Simulation summary

With GGA-PBE, we obtain for Ni a DOS within ~0.2 eV of E<sub>F</sub> of 1.696 states/eV per atom, an average band velocity magnitude at E<sub>F</sub> of 2.794 10⁵ m/s, a spin polarization near the Fermi level of -79.91 %, a polycrystalline shear modulus in the Voigt-Reuss-Hill approximation of 94.31 GPa, an isotropic Young's modulus in the Voigt–Reuss–Hill (VRH) scheme of 243.7 GPa and a C<sub>11</sub> of 274.1 GPa. In the lab, it shows a shear modulus of 80 GPa, a Young's modulus of 207 GPa and a C11 of 248.1 GPa (single crystal, 300 K).

Calculations on the zirconium titanium nitride Zr<sub>2</sub>Ti<sub>3</sub>N<sub>5</sub> [C2/m] with DFT-LDA yield a DOS within ~0.2 eV of E<sub>F</sub> of 0.384 states/eV per atom.

With r2SCAN+D3(BJ), we obtain for Zn<sub>2</sub>Sn<sub>2</sub>Se<sub>3</sub>Te<sub>3</sub> [Cm] (remark: doubtful) a DOS within ~0.2 eV of E<sub>F</sub> of 0.337 states/eV per atom.

With DFT-LDA, we obtain for the copper oxide CuO<sub>2</sub> [Cmcm] (external pressure of 20 GPa) a DOS within ~0.2 eV of E<sub>F</sub> of 0.737 states/eV per atom.

Calculations on In2Al5 [C2/m] (-0.5% biaxial strain in the (100) plane) with GGA-PBEsol yield a DOS within ~0.2 eV of E<sub>F</sub> of 0.400 states/eV per atom.

Calculations on Co [Im-3m] with DFT-LDA yield a DOS within ~0.2 eV of E<sub>F</sub> of 1.540 states/eV per atom, an average band velocity magnitude at E<sub>F</sub> of 2.977 10⁵ m/s, a spin polarization near the Fermi level of -81.00 % and a largest local spin magnetic moment μ<sub>spin</sub> of 1.699 μB. Measurements on Co (Im-3m) find an ordered moment of 1.7 μB (film, for Co).

Calculations on Sn2Si3CGe4 [R3m] with r²SCAN (remark: doubtful) yield a DOS within ~0.2 eV of E<sub>F</sub> of 0.098 states/eV per atom.

With GGA-PBEsol, we obtain for NiCuAl4 [P4/mmm] (on the lattice of PtCuAl4) a DOS within ~0.2 eV of E<sub>F</sub> of 0.356 states/eV per atom.

Calculations on CoAgCu<sub>2</sub> intermetallic [P4/mmm] (external pressure of 7.5 GPa) with GGA-PBE yield a DOS within ~0.2 eV of E<sub>F</sub> of 0.795 states/eV per atom, a spin polarization near the Fermi level of -66.91 % and a largest local spin magnetic moment μ<sub>spin</sub> of 1.578 μB.

With r²SCAN, we obtain for the strontium tin niobium oxide Sr<sub>2</sub>SnNbO<sub>6</sub> [P4/mmm] a DOS within ~0.2 eV of E<sub>F</sub> of 0.357 states/eV per atom.

Calculations on Ru<sub>3</sub>Cu<sub>3</sub>Al<sub>2</sub> intermetallic [R-3m] (with the lattice vectors of Ag<sub>3</sub>Cu<sub>3</sub>Al<sub>2</sub>) with GGA-PBE yield a DOS within ~0.2 eV of E<sub>F</sub> of 0.886 states/eV per atom.

With GGA-PBEsol, we obtain for fluorite-type LuH<sub>2</sub> [Fm-3m] (-3% equibiaxial strain in (001), other strain components zero) a DOS within ~0.2 eV of E<sub>F</sub> of 0.185 states/eV per atom, an average band velocity magnitude at E<sub>F</sub> of 7.327 10⁵ m/s, a ΔE vs. the undeformed cell of 14.32 meV atom⁻¹ and a mean biaxial stress (tension positive) of -7.520 GPa.